Simulation summary

rhombohedral antimony (+1.2% biaxial strain parallel to (0001)) was studied in PET-OMat-S (machine-learned potential), where its mean atomic volume equals 32.3 A^3/atom. Experiment gives unstrained Sb (R-3m) a volume of 30.14 Å³/atom (diffraction).

Tm2Co3B6 in Cmmm was studied in DFT-PBE, where its mean atomic volume equals 10.2 A^3/atom.

MgZnSiSe4 in C2/m was studied in SevenNet-0 (machine-learned potential), where its mean atomic volume equals 24.5 A^3/atom.

Within rigid-ion Morse (force field), SnSi2O6 in C2 is found to have a mean atomic volume of 14.8 A^3/atom.